Formula	Symmetry	measured	Theory	Mean atomic volume [A^3/atom]
MgVPO6	Cm	-	BLYP+U	13.0
Ti2TaNi3Ge3	Amm2	-	PET-OMat-S (machine-learned potential)	14.1
ordered W0.5Mo0.5	Cmmm	-	MACE-MPA-0 (machine-learned potential)	15.9
Bi3Al2Ga	Imm2	-	DFT-r2SCAN	32.2
WSeTe	P63mc	-	rVV10	23.8
brannerite-type V2CdO6	-	volume = 12.01 Å³/atom (diffraction)	DFT-PBEsol	11.7
Mn6NdSi3Ge3	P3m1	-	DFT-PBE	14.1
ScLuAsP	I-4m2	-	PET-MAD-S 1.6 (machine-learned potential)	20.8